First-principles data

PBE run on kesterite ZnAg₂SiSe₄, (100) surface, film thickness 6.0 Å finished: calculated band gap = 1.60 eV
r2SCAN run on Cr3Si-type triniobium aluminide, V_Al⁰, 32-atom host supercell, Al-rich regime finished: formation energy = 4.11 eV
rev-vdW-DF2 run on Mo4SeTe7 in P3m1, neutral H interstitial, 36-atom cell finished: largest shift of a host atom = 0.068 Å
LDA run on ordered TiSi₀.₅Ge₀.₅ in Pmmm, Al_Ge, at a (100) biaxial strain of -1.2% (ordered structure's axes), site fraction 1/8 (remark: doubtful: it includes the strain energy of another functional's geometry) finished: substitution energy = 0.27 eV
PBE run on AuMg₅ in R32, (10-10) surface, film thickness 9.3 Å finished: surface energy = 0.65 J/m²
PBE run on IGZO (InGaZnO₄) in R3m, Hg_Ga, on 1 of 4 sublattice sites (remark: doubtful) finished: net spin moment of the cell = 0.913 μB
PBE run on Ta3Co8Al in C2/m finished: density of states within about 0.4 eV of the Fermi level = 0.700 states/eV per atom
PBE run on GaSr₄LiAs₄ in Cm finished: volume = 28.2 Å³ per atom
PBE run on ZrSi2 in Cmcm, Zn substituting for Si (next to 4 Si and 4 Zr), under +1.2% of biaxial strain in the (001) plane, 1 in 20 finished: lattice constant a = 3.750 Å, lattice constant b = 14.98 Å, lattice constant c = 3.658 Å, mean distance from the doped site to its 8 nearest neighbours = 2.759 Å, change in volume per atom = 0.130 %
PBEsol run on Co₂₁Mn₂B₆ in Fm-3m, Pt_Co (12-fold site), on 1 of 21 sublattice sites finished: density of states within about 0.4 eV of the Fermi level = 1.157 states/eV per atom, spin polarisation near the Fermi level = -19.72 %, net spin moment of the cell = 23.88 μB, largest spin moment on one atom = 2.558 μB
r²SCAN+rVV10 run on SnCuO2 in Cm, sheet, 2 layers finished: density of states at the Fermi level = 0.262 states/eV per atom
PW91 run on Zr₃HfY₄O₁₄ in R-3m (remark: doubtful: it includes the strain energy of another functional's geometry) finished: formation energy = -3.61 eV per atom
vdW-DF-C09 run on ordered Hf₀.₈Zr₀.₂Se₂ in C2/m, isolated sheet, 1 ML (remark: doubtful) finished: mean electron effective mass = 0.37 electron masses
PBEsol run on D1a Ni₄W, (110) surface, film thickness 4.0 Å finished: density of states within about 0.2 eV of the Fermi level = 1.224 states/eV per atom
r²SCAN+rVV10 run on AgP₂SbSe₆ in C2, isolated sheet, 1 ML finished: electron affinity = 3.99 eV
TPSS run on MgTe in Fm-3m, (001) surface, 9.0 Å film finished: calculated band gap = 0.77 eV [measured: bulk MgTe (phase not stated): band gap = 3.6 eV]
PBE run on Co₆ZrYB₄ in P6/mmm finished: density of states within about 0.4 eV of the Fermi level = 0.545 states/eV per atom, energy of mixing from YCo3B2 and ZrCo3B2 in the P6/mmm structure = 6.725 meV/atom
PBE+D3(BJ) run on NbSn3S6Se2 in P-3m1, Br substituting for Se, 1 in 6 finished: density of states within about 0.4 eV of the Fermi level = 0.289 states/eV per atom
PBE0@PBE run on rock salt calcium selenide finished: calculated band gap = 3.86 eV [measured: band gap = 3.85 eV]
PBEsol run on wolframite-type scandium tantalate, (010) surface, film thickness 17.0 Å finished: surface energy = 0.94 J/m²
PBEsol run on Si2CGe in P3m1, (11-20) surface, 3.4 Å film finished: electron affinity = 4.29 eV
PBEsol+D3(BJ) run on CdZn4Se5 in I-4m2, (100) surface, 8.0 Å film finished: electron affinity = 3.87 eV
PBE run on ZrHf₂Se₂S₃Te, isolated sheet finished: energy of mixing from Hf2ZrS5Te and Hf2ZrSe5Te as such sheets = -1.728 meV/atom
r2SCAN run on Sn₄Ge₃ in C2/m, (001) surface, film thickness 6.1 Å (remark: doubtful: it includes the strain energy of another functional's geometry) finished: surface energy = 0.21 J/m²
PBEsol run on NiCoSi₄ in P4/mmm, (101) surface, film thickness 9.2 Å finished: density of states within about 0.2 eV of the Fermi level = 0.220 states/eV per atom
HSE06 run on LiF in Fm-3m finished: calculated widest gap near the Fermi level = 11.69 eV, calculated gap between filled and empty levels = 11.69 eV [measured: band gap = 13.7 eV (single crystal, direct)]
PBE run on body-centered cubic tantalum, Au_Ta, on 1 of 32 sublattice sites finished: lattice constant a = 3.317 Å, mean distance from the doped site to its 8 nearest neighbours = 2.902 Å, change in volume per atom = -0.251 %
LDA run on sodium selenate (Na₂SeO₄) in Fddd finished: density = 3.414 g/cm³, mean distance to the nearest neighbour = 1.831 Å, lattice constant a = 5.988 Å, lattice constant b = 9.909 Å, lattice constant c = 12.39 Å, mean distance from Se to its 4 nearest neighbours = 1.651 Å [measured: density = 3.21 g/cm³ (orthorhombic), a = 6.099, b = 10.163, c = 12.59 Å (diffraction, on the paper's own axes)]
PBE run on Cd₂MgSeTe₂ in P3m1, Bi_Se, on 1 of 4 sublattice sites (remark: doubtful) finished: net spin moment of the cell = 0.440 μB, largest spin moment on one atom = 0.088 μB
LDA run on CoFe, (110) thin film, thickness of about 8 Å, with substitution of the outermost Co by Al finished: calculated band gap = 0.00 eV
PBEsol run on rock-salt TiC in Fm-3m finished: bulk modulus = 268 GPa [measured: bulk modulus = 242.2 GPa (NaCl structure, from elastic constants)]
PBE run on NiPtSi₂ in Pmc2₁, (010) surface, film thickness 11.7 Å finished: surface energy = 1.96 J/m²